Simulation summary

hexagonal magnesium boron nitride, at 12 GPa / GGA-PBEsol / volume per atom 11.3 A^3/atom; vs measured: Mg3BN3 (P63/mmc) at ambient pressure: volume 12.46 Å³/atom (diffraction)